Simulation summary

We ran r2SCAN+D4 on a sheet of rhombohedral SrTl₂O₂ (R3̄m) (1 layer) and found that its cleaving energy is 0.3 J m-2.

We ran PET-OMat-S (machine-learned potential) on hexagonal Mg₂PdGa₃ (P6₃/mmc) and found that its formation energy from the elements is -0.3 eV atom⁻¹.

When a (001) slab of cubic TaSn (P2₁3) (13.5 Å film) is calculated with HSE03, the work function φ is 4.2 eV.

When monoclinic Li₄SiGeS₆ (Cm) is calculated with HSE06, the theoretical electronic band gap is 2.4 eV.

We ran PBEsol+U on neutral interstitial As in tetragonal ZnMnAsO (P4mm) (32-atom cell) and found that its spin polarization near EF is 13.41 %, its M_tot per cell is 1.084 μ_B and its highest spin moment of any atom is 4.511 μ_B.

We ran r2SCAN+D3(BJ)+SOC on a neutral missing Pd atom in orthorhombic SrPdAuGa₂ (Cmme) (30-atom cell) and found that its D(E) averaged from about 0.4 eV below to about 0.4 eV above EF is 0.432 states/eV per atom.

We ran r2SCAN on Zn substituting for Cu (site 1 of 3) in Au3Cu5 (Cmmm) (1 in 20) and found that its length of lattice vector a is 7.484 Å, its b-axis lattice constant is 7.709 Å, its cell parameter along the c axis is 3.852 Å, its average distance from the dopant site to its 12 nearest neighbors is 2.692 Å and its volumetric strain based on volume per atom is 0.437 %.

We ran SCAN+rVV10 on a (010) slab of orthorhombic PbO₂ (Pnnm) (12.5 Å film) and found that its VBM depth below vacuum is 8.0 eV.

We ran HSEsol on a (100) slab of tetragonal LaInOSe₂ (P4/nmm) (8.2 Å film) and found that its conduction band minimum below the vacuum level is 2.9 eV.

When a neutral N interstitial in Nb2MoRu (Fm-3m) (32-atom cell) is calculated with HSE06, the D(E) averaged from about 0.4 eV below to about 0.4 eV above EF is 0.281 states/eV per atom.

When orthorhombic BaSrCa₂Cu₂N₂ (Amm2) is calculated with r2SCAN, the formation energy from the elements is -0.5 eV atom⁻¹.

When a B atom occupying a C lattice site (site 1 of 3) in rhombohedral Nb₂V₂C₃ (R3m) (1 in 12) is calculated with r2SCAN, the D(E) averaged from about 0.4 eV below to about 0.4 eV above EF is 0.564 states/eV per atom.

Experimentally, SrSnO3 (Pnma) has an ionisation energy of 8.024 eV (film, 11 nm, in situ UPS). When a (110) slab of orthorhombic SrSnO₃ (Cmcm) (6.1 Å film) is calculated with r2SCAN, the VBM depth below vacuum is 5.8 eV.

We ran LDA on RuCo3Ni2Cu2 (P-1) and found that its D(E) averaged from about 0.4 eV below to about 0.4 eV above EF is 1.444 states/eV per atom, its spin polarization near EF is -37.37 % and its highest spin moment of any atom is 1.408 μ_B.

We ran HSE06 on a (001) slab of orthorhombic V₂MoGe₆ (C222) (19.7 Å film) and found that its D(E) averaged from about 0.2 eV below to about 0.2 eV above EF is 0.193 states/eV per atom, its spin polarization near EF is -61.06 % and its highest spin moment of any atom is 2.404 μ_B.

When ScCuSe2 (P2/m) is calculated with r2SCAN (remark: doubtful: it includes the strain energy of another functional's geometry), the formation energy from the elements is -1.3 eV atom⁻¹.

When a neutral Hf-on-Ti antisite (site 1 of 2) in HfTi2SiO8 (Cmm2) (48-atom cell) is calculated with HSE06, the average outward movement of the atoms coordinating the defect site is 0.089 Å and the displacement d_max of the most displaced host atom is 0.098 Å.

When monoclinic SrCaSi₂N₂ (P2₁/m) is calculated with LDA (remark: doubtful: it includes the strain energy of another functional's geometry), the formation energy from the elements is -1.0 eV atom⁻¹.

When tetragonal LiAl₃In₂S₄Se₄ (P4̄) is calculated with HSE06, the D_calc is 3.685 g/cm³, the mean nearest-neighbor separation is 2.334 Å, the length of lattice vector a is 5.497 Å, the cell parameter along the c axis is 11.36 Å, the average distance d_avg from In to the 4 nearest atoms is 2.540 Å and the average distance d_avg from Al to the 4 nearest atoms is 2.355 Å.

When a (100) slab of orthorhombic CdZn₄S₂Se₃ (Imm2) (3.9 Å film) is calculated with r2SCAN, the conduction band minimum below the vacuum level is 3.3 eV.

When tetragonal TaW₃Mo₂ (P4/mmm) is calculated with PBEsol+DMFT, the theoretical electronic band gap is 0.0 eV.

We ran LDA on a neutral La antisite on the Ca site in monoclinic CaLaN₄ (C2) (24-atom cell) and found that its D(E) averaged from about 0.4 eV below to about 0.4 eV above EF is 0.438 states/eV per atom.

When a (110) slab of orthorhombic TaWN₂ (Cmc2₁) (4.1 Å film) is calculated with r2SCAN, the mean nearest-neighbor separation is 2.045 Å, the distance between the top and bottom atomic planes of the slab is 2.893 Å and the smallest interatomic separation is 2.006 Å.

When a (110) slab of CsCl-type RhZn (14.7 Å film) is calculated with r2SCAN, the mean nearest-neighbor separation is 2.569 Å, the distance between the top and bottom atomic planes of the slab is 12.77 Å and the smallest interatomic separation is 2.537 Å.